r2SCAN+DMFT at 600 K with a fixed double counting gives L10 NiPt in P4/mmm (double counting: fixed, kelvin: 600, wavelength: 300) a paramagnetic gap from the DMFT optics calculation of 0.0 eV, a reflectivity at 300 nm (DMFT) of 53 %, an α(300 nm) from DMFT of 105.3 per μm, an optical spectral weight ratio SW_DMFT/SW_band (0.5 eV cutoff) of 81 %, a DMFT-calculated solar-weighted absorptance of the optically smooth metal of 25 % and a DMFT-calculated visible light transmission (VLT) through a 10 nm metal layer of 20 %. Experiment gives Pt0.5Ni0.5 (alloy, disordered fcc, Fm-3m) a band gap of 0 eV (a metal, no gap).
r2SCAN+rVV10 predicts that Bi6IO12 in R-3 has a volume of 16 A^3/atom.
hybrid DFT (HSE06) gives red zinc diphosphide a calculated energy gap of 2.1 eV. When ZnP2 (P43212) is measured, the band gap is 2.18 eV (single crystal, 293 K).
r2SCAN+U gives CrTaO4 in I41md a volume of 11 A^3/atom.
DFT (r2SCAN) predicts that strontium vanadate chlorapatite (Sr5V3O12Cl) has a volume of 16 A^3/atom. Measurements on it find a volume of 15.70 Å³/atom (diffraction).
DFT (r2SCAN) gives RuSb4 in C2/m a volume of 27 A^3/atom.
HSE06+D3 predicts that Bi4MgTe7 in P-3m1 has a net spin moment of 0.0 μ_B/atom.
DFT (r2SCAN) predicts that SrPdTl2 in Cmcm has a heat of formation of -0.5 eV atom⁻¹.
DFT (r2SCAN) predicts that ZrNb2C3 in P-3m1 (spin-orbit: if heavy) has an Allen-Dynes logarithmic average frequency ω_ln (r2SCAN, any SOC correction included) of 29.0 meV, a clean-limit London penetration depth (r2SCAN, with any spin-orbit correction) of 48 nm, an intrinsic coherence length ξ_0 (r²SCAN, SOC-corrected where applicable) of 66 nm, a superconducting gap variation across the Fermi surface (r2SCAN, SOC-corrected where applicable) of 20 % and a λ⟨ω²⟩ (r2SCAN, with any SOC correction) of 1233 meV².
an optimally tuned hybrid (PBE-based) gives CdZnSi2P4 in I-4 a short-range HFX fraction α_SR (tuned) of 23.0 % and a spread of the WF selected for tuning of 3.07 Å².
Boltzmann equation in the hybrid HSE06 gives ZrSi2O6 in C2/c (temperature: 300) an average lattice thermal conductivity at 300 K from the Boltzmann transport equation (HSE06) of 3.31 W/m-K, a κ_L along the lowest-κ direction at 300 K (HSE06, BTE) of 2.47 W/m-K, a lattice thermal conductivity anisotropy ratio κ_max/κ_min at 300 K (BTE, HSE06) of 1.70, an avg. phonon linewidth/frequency (300 K, BTE, HSE06) of 2.36 % and a wave-like tunneling fraction of κ_L at 300 K from the Boltzmann transport equation with HSE06 of 15.41 %.
DFT (r2SCAN) gives Ca3ScPd4 in P4/mmm a volume of 21 A^3/atom.
DFT-PBEsol gives SmCuAl in P-62m a modulus of rigidity (G) of 37 GPa and an elastic modulus (E) of 97 GPa.
DFT (r2SCAN) predicts that Tb7MnBr12 in R-3 has a volume of 32 A^3/atom.
DFT (r2SCAN) gives gamma-zirconium monohydride a crystal density of 5.84 g/cc, a decomposition energy (negative if stable) of -11 meV per atom, a cohesive energy of 4.49 eV atom⁻¹ and a density of states at the Fermi level of 0.43 per eV per atom.
Boltzmann equation in PET-MAD, on a structure that the potential relaxed and DFT didn't gives CuCo4GaSe8 in F-43m (temperature: 300) a MLIP-BTE fraction of phonon thermal conductivity arising from intermode tunneling at 300 K of 2.10 %, a Γ_4ph/Γ_total of heat-carrying modes (300 K, BTE, ML potential) of 4.4 %, a phonon mean-free-path at a normalised accumulated thermal conductivity of 0.5 at 300 K (Peierls–Boltzmann equation, ML interatomic potential) of 82.0 nm, a κ_L along a at 300 K (MLIP, BTE) of 11.60 W/m-K, a bb component of the lattice thermal conductivity tensor at 300 K (BTE with MLIP force constants) of 11.60 W/m-K and a c-axis phonon thermal conductivity κ_ph at T = 300 K (Boltzmann transport equation, MLFF) of 11.60 W/m-K.
vdW-DF3-opt2 gives Bi2GeTe4 in R-3m a net spin moment of 0.0 μ_B/atom.
r2SCAN+U predicts that tondiite (Cu3Mg(OH)6Cl2) (remark: the magnetic order is undecided) has a maximum local magnetic moment of 0.73 μ_B, a saturation magnetization of 0.00 T and a FM stabilisation energy against the most favourable competing order of -16 meV per magnetic atom.
r2SCAN, with a core hole predicts that VMo2O6 in P42/mnm has a mean O 1s core-level binding energy from core-hole calculations of 529.53 eV and a maximum O 1s BE difference between sites of 0.11 eV.
DFT (r2SCAN) gives Ba3Sn2O7 in I4/mmm a max. principal κ_L (300 K, BTE, r2SCAN) of 6.30 W/m-K.
r2SCAN+U predicts that Ba2FeUO6 in Fm-3m has a net spin moment of 0.6 μ_B/atom.
Boltzmann equation in r2SCAN gives O3-NaScO2 a fractional contribution of intermode tunnelling to κ_ph at T = 300 K from the phonon Boltzmann equation in r2SCAN of 2.00 %, a max-to-min anisotropy ratio of the phonon thermal conductivity at 300 K from r²SCAN BTE calculations of 2.22, a minimum principal component of κ_ph(300 K) from the BTE at the r²SCAN level of 6.94 W/m-K, a r2SCAN BTE mode-averaged phonon linewidth normalized by frequency at 300 K of 1.70 %, a lattice thermal conductivity (κ_xx + κ_yy + κ_zz)/3 at 300 K (r2SCAN, BTE) of 12.59 W/m-K and a mean phonon thermal conductivity κ_ph at 300 K and 20 nm grain size calculated with the r2SCAN functional of 6.5 W/m-K.
r2SCAN+rVV10 predicts that Ag2ZnBr2Cl2 in C2 has a net spin moment of 0.0 μ_B/atom.
Boltzmann equation in r2SCAN+U gives CuHgMn2O6 in C2/m (remark: without scattering by spins) a ratio of maximum to minimum directional lattice thermal conductivity at 300 K from the Boltzmann transport equation with r2SCAN+U of 5.55, a r2SCAN+U BTE phonon thermal conductivity κ_ph in the direction of poorest heat conduction at 300 K of 7.77 W/m-K and a mean phonon thermal conductivity κ_ph at 300 K calculated using r2SCAN with a Hubbard U correction of 24.55 W/m-K.
Boltzmann equation in PET-OMat, on a structure that the potential relaxed and DFT didn't gives ZnNiMnO4 in P4322 (temperature: 300, grain: 20) an isotropic average of the lattice thermal conductivity κ_l at 300 K from MLP-based BTE calculations of 20.49 W/m-K, a lattice contribution to the thermal conductivity at 300 K, maximum over all directions (Boltzmann transport, machine-learnt potential) of 21.73 W/m-K, a min. principal κ_L (300 K, BTE, MLIP) of 19.87 W/m-K, an anisotropy factor κ_lat(max)/κ_lat(min) at T = 300 K from the BTE with MLIP force constants of 1.09, an isotopically pure mean κ_L at 300 K (MLIP, BTE) of 20.91 W/m-K and a mean frequency-normalised phonon linewidth at 300 K from MLIP-based Boltzmann transport of 0.99 %.
DFT (r2SCAN) gives the (321) surface of ThBi in Pm-3m a workfunction of 3.6 eV.
PBEsol, with the gap widened to HSE06's gives lithium calcium silicate (Li2CaSiO4) in I-42m an electronic dielectric constant with a scissor shift to the HSE06 band gap of 2.8 and a static permittivity ε_s (HSE06-corrected band gap) of 10.1.
r2SCAN+rVV10 gives La5In2Te2 in Cmce a calculated energy gap of 0.0 eV.
r2SCAN+U predicts that Cu5O2(AsO4)2 in P-1 has a phonon mean free path at 50% cumulative lattice thermal conductivity at 300 K (BTE, r2SCAN+U) of 23.5 nm, a 4-phonon to total scattering rate ratio τ_4ph⁻¹/τ_tot⁻¹ for heat-carrying modes (phonon BTE, r2SCAN+U, 300 K) of 23.0 % and a relative increase in r²SCAN+U κ_ph at T = 300 K with isotope scattering switched off of 0.2 %.
r2SCAN+U predicts that HfMoO4 in I41/amd has a net spin moment of 0.3 μ_B/atom.
DFT (r2SCAN) gives the (001) surface of In8SiO14 in Pmc21 (remark: may be polar) an E_surf of 0.8 J m⁻².
r2SCAN+U gives MnV2O5 in Cmcm an incompressibility of 166 GPa.